Calculated properties

Sr2LuInTe4 (#74), C2/m chemical order, 62% hetero-pairs
functional: AM05
electronic density of states near the Fermi level (within about 0.4 eV): 0.195 states/eV per atom

CsNiF3 (Pm-3m)
functional: r2SCAN
directional harmonic mean hole mass ⟨1/m_h*⟩⁻¹: 4.874 m₀
largest atomic spin magnetic moment: 1.732 μ_B
experiment: CsNiF3 (P63/mmc): ordered moment 2.26 μB (for Ni, neutron diffraction)